{"formula": "tetragonal NbCu2Al", "sg": "P4/mmm, tetragonal", "xc": "rSCAN", "formation energy [eV/atom]": -0.13}
{"formula": "rhombohedral PtNi", "sg": "R-3m, rhombohedral", "case": "spins ferromagnetic", "xc": "DFT-PBEsol", "formation energy [eV/atom]": -0.05, "observed": "PtNi (P4/mmm): formation enthalpy = -19 kJ/mol (298 K, calorimetry)"}
{"formula": "monoclinic MgCd2Hg2Te5", "sg": "Cm, monoclinic", "xc": "DFT-PBEsol", "formation energy [eV/atom]": -0.37}
{"formula": "trigonal Hf3NbC2Si2", "sg": "P-3m1, trigonal", "case": "P-3m1 order with 0% unlike pairs", "xc": "DFT-PBEsol", "formation energy [eV/atom]": -0.81}
{"formula": "orthorhombic Sr2CdBi2", "sg": "Cmc21, orthorhombic", "xc": "DFT-PBEsol", "formation energy [eV/atom]": -0.74}
{"formula": "orthorhombic Hf2TaCoSi4", "sg": "Pmm2, orthorhombic", "xc": "DFT-r2SCAN", "formation energy [eV/atom]": -0.34}
{"formula": "hexagonal CsPbSiO3F", "sg": "P-6m2, hexagonal", "xc": "RPA@r2SCAN", "formation energy [eV/atom]": -2.18}
{"formula": "monoclinic VPtSe3Te", "sg": "C2/m, monoclinic", "xc": "DFT (LDA)", "remark": "doubtful: it includes the strain energy of another functional's geometry", "formation energy [eV/atom]": -0.37}
{"formula": "Hg2SeTe", "sg": "I-42m", "xc": "SevenNet-l3i5+D3(BJ) (machine-learned potential)", "formation energy [eV/atom]": -0.13}
{"formula": "Sr2PdAl", "sg": "R3m", "xc": "MS2", "remark": "doubtful: it includes the strain energy of another functional's geometry", "formation energy [eV/atom]": -0.43}
{"formula": "rhombohedral RaSrSTe", "sg": "R3m, rhombohedral", "xc": "PET-MAD-S 1.6+D3(BJ) (machine-learned potential)", "formation energy [eV/atom]": -2.18}
{"formula": "tetragonal Ta3Ni4", "sg": "I4/mmm, tetragonal", "xc": "DFT-PBEsol", "formation energy [eV/atom]": -0.29}
{"formula": "hexagonal SrAg2", "sg": "P6/mmm, hexagonal", "xc": "PET-OMat-S (machine-learned potential)", "formation energy [eV/atom]": -0.30}
{"formula": "Pb3MgO", "sg": "Pm-3m", "xc": "DFT-PBEsol", "formation energy [eV/atom]": -0.30}
{"formula": "cubic UNiCu4", "sg": "F-43m, cubic", "xc": "DFT-PBEsol", "formation energy [eV/atom]": 0.08}
{"formula": "IrPt", "sg": "I41/amd", "xc": "DFT-r2SCAN", "formation energy [eV/atom]": 0.07}
{"formula": "tetragonal ordered In0.8Ga0.2As", "sg": "I-4, tetragonal", "xc": "DFT-PBEsol", "formation energy [eV/atom]": -0.22}
{"formula": "monoclinic CeFeC2", "sg": "Cc, monoclinic", "xc": "DFT-r2SCAN", "formation energy [eV/atom]": -0.26}
{"formula": "HfZrTiSe6", "sg": "Cm", "xc": "r2SCAN+D3(BJ)", "formation energy [eV/atom]": -1.47}
{"formula": "hexagonal RbScTe2", "sg": "P63/mmc, hexagonal", "xc": "SevenNet-0 (machine-learned potential)", "formation energy [eV/atom]": -1.29}
{"formula": "Rb2NbBr2I4", "sg": "C2/m", "xc": "DFT-PBEsol", "formation energy [eV/atom]": -1.23}
{"formula": "tetragonal HfZrTi2Pd4Cu4Ga4", "sg": "I-42m, tetragonal", "xc": "DFT-PBEsol", "formation energy [eV/atom]": -0.52}
{"formula": "tetragonal RhFe", "sg": "I41/amd, tetragonal", "xc": "DFT-r2SCAN", "formation energy [eV/atom]": -0.07}
{"formula": "monoclinic ordered Ga0.75Al0.25P", "sg": "Cm, monoclinic", "xc": "SevenNet-0+D3(BJ) (machine-learned potential)", "formation energy [eV/atom]": -0.45}
{"formula": "orthorhombic Pb4Sn3S7", "sg": "Imm2, orthorhombic", "xc": "DFT-HSE06", "remark": "doubtful: it includes the strain energy of another functional's geometry", "formation energy [eV/atom]": -0.47}
{"formula": "monoclinic Ta2Re4Mo", "sg": "C2/m, monoclinic", "xc": "MACE-MPA-0 (machine-learned potential)", "formation energy [eV/atom]": -0.09}
{"formula": "SrAuGe2", "sg": "Cmcm", "xc": "PET-MAD-S 1.6 (machine-learned potential)", "formation energy [eV/atom]": -0.55}
{"formula": "rhombohedral SnPAs2", "sg": "R3m, rhombohedral", "xc": "BEEF-vdW", "formation energy [eV/atom]": 0.17}
{"formula": "monoclinic GaAl3N3Sb", "sg": "Cm, monoclinic", "xc": "r2SCAN+SOC", "remark": "doubtful: it includes the strain energy of another functional's geometry", "formation energy [eV/atom]": -0.68}
{"formula": "tetragonal CuAl2PSe2", "sg": "I-4m2, tetragonal", "xc": "DFT-r2SCAN", "formation energy [eV/atom]": -0.75}
{"formula": "SrPbOSe2", "sg": "Pnma", "xc": "DFT-r2SCAN", "formation energy [eV/atom]": -1.33}
{"formula": "Cu7Ag", "sg": "P-6m2", "xc": "OFR2", "remark": "doubtful: it includes the strain energy of another functional's geometry", "formation energy [eV/atom]": 0.07}